First-principles data

Task: estimate the revPBE+D3 result for platinum manganese (MnPt) [P4/mmm] (remark: in its own antiferromagnetic order).
Answer: net magnetization 0.00 μB/atom

Task: estimate the DFT (LDA) result for LiCa3OsO6 [R-3c].
Answer: V/N 11.4 Å3/atom
As measured, LiCa3OsO6 (R-3c) has a volume of 12.17 Å³/atom (290 K, diffraction).